formula	symmetry	theory	remark	result	experimental value
hexagonal molybdenum trioxide	P6<sub>3</sub>/m, hexagonal	r2SCANh	-	theoretical minimum direct energy gap 4.25 eV; calculated density 3.92 g cm⁻³; formation energy with respect to competing phases 40 meV per atom	MoO3 (Pnma): density 4.696 g/cm³ (299 K); MoO3 (orthorhombic alpha-MoO3, Pnma): smallest direct gap 3.2 eV (nanostructure, diffuse reflectance spectroscopy)
orthorhombic LiDyOF<sub>2</sub>	Cmcm, orthorhombic	DFT-HSE06	4f levels left out	theoretical minimum direct energy gap 6.85 eV	-
orthorhombic Tm<sub>2</sub>YSiO<sub>5</sub>N	Cmc2<sub>1</sub>, orthorhombic	DFT-HSE06	4f levels left out	theoretical minimum direct energy gap 5.10 eV; theoretical E<sub>gap</sub> with SO coupling 5.06 eV	-
monoclinic NaCaZrTaO<sub>6</sub>	P2<sub>1</sub>, monoclinic	DFT-HSE06	-	theoretical minimum direct energy gap 5.31 eV	-
orthorhombic cesium calcium gallium telluride (CsCaGaTe<sub>3</sub>)	Cmcm, orthorhombic	HSE06+D3	-	theoretical minimum direct energy gap 1.41 eV; theoretical E<sub>gap</sub> with SO coupling 1.24 eV; calculated density 4.95 g cm⁻³; formation energy with respect to competing phases 42 meV per atom	-
Mg6Se5S	C2/m	DFT-HSE06	-	theoretical minimum direct energy gap 2.89 eV; theoretical E<sub>gap</sub> with SO coupling 2.65 eV	-
orthorhombic lanthanum gallium oxide (La<sub>4</sub>Ga<sub>6</sub>O<sub>15</sub>)	Ima2, orthorhombic	DFT-HSE06	-	theoretical minimum direct energy gap 4.78 eV	-
orthorhombic KBaSrLaTi<sub>4</sub>O<sub>12</sub>	Pmm2, orthorhombic	DFT-HSE06	-	theoretical minimum direct energy gap 3.57 eV; calculated density 5.38 g cm⁻³	-
monoclinic zinc titanium nitride	Pm, monoclinic	DFT-HSE06	-	theoretical minimum direct energy gap 2.75 eV	-
orthorhombic copper aluminum ditelluride	Pmc2<sub>1</sub>, orthorhombic	DFT-HSE06	-	theoretical minimum direct energy gap 1.72 eV; calculated density 5.19 g cm⁻³; formation energy with respect to competing phases 11 meV per atom	CuAlTe2 (I-42d): band gap 2.06 eV (approximate); CuAlTe2 (chalcopyrite, I-42d): density 5.5 g/cm³
monoclinic mercury gallium oxide (HgGaO<sub>2</sub>)	C2/m, monoclinic	DFT-HSE06	-	theoretical minimum direct energy gap 1.35 eV; theoretical E<sub>gap</sub> with SO coupling 0.12 eV	-
monoclinic Ca<sub>5</sub>Si<sub>2</sub>N<sub>6</sub>	C2/m, monoclinic	DFT-HSE06	-	theoretical minimum direct energy gap 3.79 eV	-
monoclinic Ba<sub>3</sub>Sr<sub>2</sub>(O<sub>2</sub>)<sub>4</sub>F<sub>2</sub>	C2/m, monoclinic	DFT-HSE06	-	theoretical minimum direct energy gap 4.09 eV; theoretical E<sub>gap</sub> with SO coupling 4.08 eV	-
trigonal YZr<sub>2</sub>O<sub>5</sub>Cl	P-3m1, trigonal	DFT-HSE06	-	theoretical minimum direct energy gap 5.62 eV	-
Li7Ag2As3	Cc	DFT-HSE06	-	theoretical minimum direct energy gap 1.29 eV; theoretical E<sub>gap</sub> with SO coupling 1.22 eV	-
monoclinic lead titanium oxide (Pb<sub>3</sub>TiO<sub>8</sub>)	P2/c, monoclinic	DFT-HSE06	-	theoretical minimum direct energy gap 1.59 eV; theoretical E<sub>gap</sub> with SO coupling 1.58 eV	-